Calculations on TlTcO4 in I41/a with DFT (r2SCAN) yield an E_form of -1.47 eV atom⁻¹. Calculations on KNiPO4·3H2O in P3 with r²SCAN+U+rVV10 yield an E_form of -1.56 eV atom⁻¹. Calculations on weissbergite (thallium antimony disulfide) in P-1 with DFT (r2SCAN) yield an E_form of -0.40 eV atom⁻¹. Calculations on Na4NiOF4 in R-3m with r²SCAN+U yield an E_form of -2.54 eV atom⁻¹. With DFT (r2SCAN), we obtain for URhPtGaSi in Cmme an E_form of -0.80 eV atom⁻¹. Calculations on Cs4EuMgTe4 in I222 with DFT (PBE) yield an E_form of -1.17 eV atom⁻¹. Calculations on Rb2NaLuCl6 in Fm-3m with DFT (PBE) yield an E_form of -2.13 eV atom⁻¹. Calculations on CdInGaTe4 in I-4 with r²SCAN+rVV10 yield an E_form of -0.45 eV atom⁻¹. Calculations on Ba2Y2S5 in C2/m with DFT (PBE) yield an E_form of -2.09 eV atom⁻¹. With DFT (PBEsol), we obtain for RbV3Sb5 in P6/mmm an E_form of -0.26 eV atom⁻¹. Calculations on ordered CoSeBr0.5Cl0.5 in Pmm2 with r²SCAN+rVV10 yield an E_form of -0.49 eV atom⁻¹. With DFT (r2SCAN), we obtain for NiAs-type magnesium telluride in P63/mmc an E_form of -1.00 eV atom⁻¹. As measured, MgTe (P63mc) has a formation enthalpy of -208 kJ/mol, or -1.08 eV/atom (powder, tabulated experimental enthalpy). Calculations on EuIBr in P3m1 with r²SCAN+rVV10 yield an E_form of -2.05 eV atom⁻¹. With r²SCAN+U, we obtain for FeVWO7 in R3 an E_form of -2.08 eV atom⁻¹. Calculations on Cs9GdTe6 in I-4 with DFT (PBE) yield an E_form of -1.08 eV atom⁻¹. With DFT (r2SCAN), we obtain for Cs2LuAlO4 in I-4 an E_form of -2.80 eV atom⁻¹. With r²SCAN+U, we obtain for NaVF6 in R-3 an E_form of -2.93 eV atom⁻¹. With r²SCAN+rVV10, we obtain for strontium niobium oxynitride in Ima2 an E_form of -2.62 eV atom⁻¹. With DFT (r2SCAN), we obtain for BaAuSn in Pnma an E_form of -0.75 eV atom⁻¹. Calculations on LiMg2AlSe4 in Pmn21 with r²SCANh yield an E_form of -1.41 eV atom⁻¹. With hybrid DFT (HSE06), we obtain for potassium antimony hexafluoride in P-31c an E_form of -2.66 eV atom⁻¹. Calculations on CoF in P1 with r²SCAN+U yield an E_form of -1.21 eV atom⁻¹. With r²SCAN+rVV10, we obtain for NaLa6OsI12 in R-3 an E_form of -1.55 eV atom⁻¹. Calculations on Cs3HgCl5 in I4/mcm with r²SCAN+rVV10 yield an E_form of -1.87 eV atom⁻¹. With hybrid DFT (HSE06), we obtain for lutetium chromite in Pnma an E_form of -3.04 eV atom⁻¹. With r²SCAN+D4, we obtain for UXeF9 in P-1 an E_form of -2.39 eV atom⁻¹. Calculations on Cs4SrSn3Se9 in R3 with DFT (PBE) yield an E_form of -0.98 eV atom⁻¹. With DFT (r2SCAN), we obtain for lanthanum sulfobromide in P21/c an E_form of -2.45 eV atom⁻¹. Calculations on Cs3Ag4Te3Cl in P-6m2 with DFT (r2SCAN) yield an E_form of -0.76 eV atom⁻¹. Calculations on Pa5Bi3 in P63/mcm with r²SCAN+rVV10 yield an E_form of -0.06 eV atom⁻¹. Calculations on Ti5GeAs2 in Cmcm with DFT (r2SCAN) yield an E_form of -0.90 eV atom⁻¹. With DFT (PBEsol), we obtain for Cs2Mo3AsS2 in Amm2 an E_form of -0.71 eV atom⁻¹.